Calculated properties

- Ag9InSnBi (Amm2): PBEsol volume 19 Å³ per atom
- W2MoO9 (Cmmm, #65), -1.6% biaxial strain in the (001) plane: PBEsol volume 15 Å³ per atom
- Ga3AlSbAs3 (Cm, #8): PBE energy of formation -0.3 eV per atom
- famatinite-type Cu3AsSe4: CHGNet 0.3.0 (machine-learned potential) volume 22 Å³ per atom
- PbGe (F-43m, #216): PET-OMAD-S (machine-learned potential) bulk modulus 39 GPa
- W2Se3Te (Pmn2_1, #31): PBE+D3(BJ) volume 21 Å³ per atom
- CsLaTi2S6 (P-6m2, #187), at 4.5 GPa: PBE density of states within about 0.2 eV of the Fermi level 0.281 states/eV per atom
- Al2Ni3P (R-3m, #166): PBE density 5.943 g/cm³, mean distance to the nearest neighbour 2.363 Å, lattice constant a 4.911 Å, lattice constant c 10.47 Å, mean distance from the Al site to its 16 nearest neighbours 2.789 Å
- Sr2Pd2Mg (C2/c, #15): MACE-MPA-0 (machine-learned potential) volume 26 Å³ per atom
- NbMo2S3Se3 (P3m1, #156), +1.5% biaxial strain in the (0001) plane: TPSS density of states within about 0.2 eV of the Fermi level 0.292 states/eV per atom
- CdMn2Te3 (P3m1, #156): PBEsol net moment 0.0 μB per atom
- Na3As (P6_3/mmc, #194): PBEsol shear modulus (Hill average) 13.96 GPa, Young's modulus (Hill average) 34.97 GPa, elastic constant C11 46.57 GPa, elastic constant C12 19.38 GPa, elastic constant C13 5.96 GPa, elastic constant C33 56.81 GPa
- MnPdPtCo (P4mm, #99): PBE volume 14 Å³ per atom
- CoPO4 (P3_121, #152): PET-OMat-S (machine-learned potential) elastic constant C44 21.44 GPa, Poisson's ratio (Hill average) 0.238, longitudinal speed of sound in a polycrystal 3.954 km/s, transverse speed of sound in a polycrystal 2.318 km/s, elastic Debye temperature 316.1 K
- CoNi2Cu (P4mm), -3% biaxial strain in the (001) plane, other dimensions held: PBE mean distance to the nearest neighbour 2.418 Å, shortest distance from Co to its first shell of neighbours 2.418 Å, longest distance from Co to its first shell of neighbours 2.523 Å
- As3N5 (Imm2, #44): PET-OMat-S (machine-learned potential) bulk modulus 82 GPa
- 3C-SiC, +1% uniaxial strain along [110]: PBEsol (remark: without LO-TO splitting) top optical phonon 786 cm⁻¹ [experiment: unstrained SiC (3C (zinc blende), F-43m): highest zone-centre phonon = 797.5 cm⁻¹ (292 K, FTIR reflectance)]
- CuGaO2 (Pna2_1, #33), -0.5% biaxial strain in the (100) plane: PBEsol lowest optical phonon at the zone centre (negative if imaginary) 58.99 cm⁻¹
- HfTiS4 (P-3m1), -1.2% uniaxial strain along [0001]: PBE+D3(BJ) lowest optical phonon at the zone centre (negative if imaginary) 38.24 cm⁻¹
- TaNb2Co8Ni (Pmm2, #25): PBE net moment 0.3 μB per atom
- Ta2NbVO10 (Pm, #6), at 4.5 GPa: MACE-MPA-0 (machine-learned potential) volume 14 Å³ per atom
- YBi2O4Cl (P4/mmm, #123), +0.75% uniaxial strain along [001]: revTPSS mean electron mass 0.25 electron masses
- θ-TaN (P-6m2, #187), +0.8% uniaxial strain along [1-100]: PBEsol volume 11 Å³ per atom [experiment: unstrained TaN (P-6m2): volume = 10.78 Å³/atom (diffraction)]
- K8GaNbO8 (C2/m, #12): LDA (remark: doubtful: it includes the strain energy of another functional's geometry) energy of formation -1.7 eV per atom
- Zn2SnHfO6 (R3, #146): MACE-MPA-0 (machine-learned potential) bulk modulus 131 GPa
- Mg3Zn5O8 (P3m1, #156), P3m1 order with 12% unlike pairs: rigid-ion Morse (force field) volume 12 Å³ per atom
- cubic perovskite BaTiO3, -2.4% biaxial strain in the (001) plane: rigid-ion Morse (force field) lowest optical phonon at the zone centre (negative if imaginary) 195.5 cm⁻¹
- BiInSeTe2, ultrathin sheet: WC (remark: doubtful) ionization potential 5.5 eV
- TaVC (P3m1): PET-OMat-S (machine-learned potential) shear modulus (Hill average) 94.81 GPa, Young's modulus (Hill average) 248.8 GPa, elastic constant C11 402.4 GPa, elastic constant C12 122.9 GPa, elastic constant C13 134.9 GPa, elastic constant C33 397.6 GPa
- BaTiO2Te (I4mm): PBEsol volume 19 Å³ per atom
- GeSi3O8 (C2/m): r2SCAN hole mass (harmonic mean over directions) 1.258 m_e
- SiGe5N8 (Pm, #6), +1.5% biaxial strain in the (010) plane: r2SCAN (remark: doubtful) hole mass (harmonic mean over directions) 3.069 m_e